Simulation summary

Formula	Space group	System	Theory	Heat of formation [eV per atom]	lab value
BePO3F	P3m1	-	DFT-r2SCAN	-2.74	-
TiOsP	P4/nmm	-	r2SCAN+rVV10	-0.71	-
Zr2BrCl3	R3m	-	HSEsol	-1.83	-
Li2CoCrO4	Imma	-	r2SCANh	-2.13	-
KSn2IrS6	P6_3/mcm	no spin	DFT-PBE	-0.68	-
AgTe3I	Pmna	-	r2SCAN+rVV10	-0.12	-
Cs3Fe3O4F4	P-4	-	r2SCAN+rVV10	-2.25	-
CaMgSe2	R-3m	-	DFT-r2SCAN	-1.87	-
CsScCl3	P63/mmc	-	r2SCAN+U	-2.28	-
Li2MnOSe	P4/mbm	-	DFT-r2SCAN	-1.62	-
Ba2NdBiO6	P2_1/c	-	DFT-PBE	-2.34	-
Na2Hf2Sb2O	I4/mmm	-	DFT-r2SCAN	-1.25	-
MoPt2Al7	P4mm	-	DFT-r2SCAN	-0.63	-
ErPt2 Laves phase	-	-	DFT-PBE	-1.10	formation enthalpy = -323.3 kJ/mol (powder, direct synthesis calorimetry)
Cs4PbMnTe4	I-4	-	DFT-PBE	-0.75	-
K2CoAlO4	C2	-	r2SCAN+U	-2.14	-